tetragonal beryllium oxide (BeO) (P4$_{2}$/mnm) was studied in SOGGA, where its mean atomic volume equals 7.1 Å^3/atom. Measurements on it find a volume of 6.97 Å³/atom (diffraction).
cubic Al$_{2}$Mg$_{6}$N (Fm$\bar{3}$m) was studied in DFT (r2SCAN) (remark: without LO-TO splitting), where its maximum zone-center phonon frequency (no LO-TO splitting) equals 476 1/cm.
Within PET-OMat-S (machine-learned potential), Rb2Li2TeSe (Imma) (+2% uniaxial strain along [001]) is found to have a mean atomic volume of 30.6 Å^3/atom.
Within OFR2, orthorhombic Zr$_{3}$SiO (Cmcm) is found to have a mean atomic volume of 16.2 Å^3/atom.